{"compound": "hexagonal Li3P", "space_group": "P63/mmc", "system": "(11-20) surface, 6.3 Å film", "method": "PBE", "nearest-neighbor distance averaged over all atoms [Å]": 2.416, "slab thickness between the outermost nuclei [Å]": 4.195, "closest atom–atom distance [Å]": 2.338}
{"compound": "Zr4CN3", "space_group": "C2/m, No. 12", "method": "PBEsol", "cell volume per atom [A^3/atom]": 12.0}
{"compound": "(110) zincblende GaN surface", "space_group": "F-43m, No. 216", "system": "8.0 Å film", "observed": "GaN (P63mc): electron affinity 4.1 eV", "method": "LAK", "E_vac − E_CBM [eV]": 4.13}
{"compound": "Co2AsI", "space_group": "P-6m2", "method": "PBEsol", "cell length a [Å]": 3.607, "lattice constant c [Å]": 5.712, "density [g cm⁻³]": 8.246, "nearest-neighbor distance averaged over all atoms [Å]": 2.468, "closest atom–atom distance [Å]": 2.404}
{"compound": "Bi5SbAs6", "space_group": "Cm, No. 8", "method": "PBE", "cell volume per atom [A^3/atom]": 29.1}
{"compound": "AuCu5", "system": "(001) film, about 13 Å thick ({111} on the underlying cubic axes), with Ni for the outermost Cu", "method": "LDA", "net magnetic moment μ [μB/atom]": 0.16}
{"compound": "La3In4I", "space_group": "I4/mcm, No. 140", "method": "PBEsol", "mean density of states in a window of roughly ±0.4 eV centred on EF [states/eV per atom]": 0.499}
{"compound": "Mg2Cd3ZnTe6", "space_group": "C222", "method": "PET-OMat-S (machine-learned potential)", "E_form [eV per atom]": -0.60}
{"compound": "(11-20) AlBN2 surface", "space_group": "R3m, No. 160", "system": "14.2 Å film", "method": "r2SCAN", "remark": "doubtful: the cells may differ in a second way, such as a distortion that only some of them made, so their differences needn't come from the stated change", "surface energy per unit area [J/m^2]": 0.71}
{"compound": "Sr2Ta2O7", "space_group": "Fd-3m", "system": "neutral O vacancy (next to 4 Sr), 44-atom cell, from the pure elements", "method": "SevenNet-0+D3(BJ) (machine-learned potential)", "formation enthalpy [eV]": 4.77}
{"compound": "SnSiO4", "space_group": "P-421m", "method": "HSE06@PBE", "theoretical widest DOS gap near the Fermi level EF [eV]": 3.590, "theoretical gap between the highest occupied and lowest unoccupied levels [eV]": 3.590}
{"compound": "trigonal Se", "space_group": "P3221", "system": "Te substituting for Se, 5.56% Te", "observed": "undoped Se (hexagonal selenium, P3121): band gap 1.8 eV (quoted experimental value)", "method": "PBE+D3(BJ)", "theoretical widest DOS gap near the Fermi level EF [eV]": 0.226, "theoretical gap between the highest occupied and lowest unoccupied levels [eV]": 0.226}
{"compound": "Ti2SiGe", "space_group": "P2/m, No. 10", "system": "neutral silicon on the germanium site (Si_Ge), 24-atom cell", "method": "PBE", "avg. 1NN radial relaxation around the defect (+ outward, − inward) [Å]": -0.026, "max. displacement of host atoms [Å]": 0.081}
{"compound": "SO6I2", "space_group": "C2/c, No. 15", "system": "sheet, 1 layer", "method": "HSE06@PBE", "valence band maximum below the vacuum level [eV]": 8.27}
{"compound": "(11-20) delafossite AgAlO2 surface", "space_group": "R-3m, No. 166", "system": "4.4 Å film", "observed": "bulk AgAlO2 (3-layer polytype, R-3m): band gap 3.2 eV (powder, diffuse reflectance)", "method": "HSE06@PBE", "theoretical band gap Eg [eV]": 2.78}
{"compound": "Sb4Se3Te3", "space_group": "P2/m, No. 10", "system": "sheet, 1 layer", "method": "HSE03", "theoretical minimum vertical band gap [eV]": 0.765}
{"compound": "Al2PAs", "space_group": "Pm, No. 6", "system": "neutral aluminum vacancy (V_Al) (site 2 of 6), 24-atom cell, from the pure elements", "method": "rSCAN", "remark": "doubtful: it includes the strain energy of another functional's geometry", "formation enthalpy [eV]": 3.90}
{"compound": "In3GaPAs3", "space_group": "Pm", "system": "neutral As vacancy (site 2 of 3), 32-atom cell", "method": "PBE", "avg. 1NN radial relaxation around the defect (+ outward, − inward) [Å]": -0.035, "max. displacement of host atoms [Å]": 0.663}
{"compound": "(001) Pt2Mo-type VNi2 surface", "system": "7.5 Å film", "method": "r2SCAN", "mean density of states in a window of roughly ±0.2 eV centred on EF [states/eV per atom]": 1.359}
{"compound": "In2AgAu5O4", "space_group": "Pm", "method": "SevenNet-0 (machine-learned potential)", "G_VRH [GPa]": 13.96, "Young's modulus E in the Hill approximation [GPa]": 39.84, "Γ-point frequency of the computational cell's topmost phonon branch [cm^-1]": 852.4}
{"compound": "(010) VMo2GeSi5 surface", "space_group": "Cm, No. 8", "system": "4.5 Å film", "method": "PBEsol", "electron work function [eV]": 4.59}
{"compound": "ScTaO4", "space_group": "C2/c, No. 15", "system": "neutral scandium vacancy (V_Sc), 24-atom cell", "method": "HSE06", "theoretical widest DOS gap near the Fermi level EF [eV]": 2.991, "theoretical gap between the highest occupied and lowest unoccupied levels [eV]": 0.000, "net spin magnetization integrated over the cell [Bohr magnetons]": 3, "largest on-site spin moment [Bohr magnetons]": 0.625}
{"compound": "fcc In", "observed": "In (I4/mmm): volume 25.49 Å³/atom (diffraction)", "method": "SevenNet-0 (machine-learned potential)", "cell volume per atom [A^3/atom]": 27.7}
{"compound": "(110) LiLu2Pt surface", "space_group": "Fm-3m, No. 225", "system": "9.6 Å film", "method": "r2SCAN", "mean density of states in a window of roughly ±0.2 eV centred on EF [states/eV per atom]": 0.888}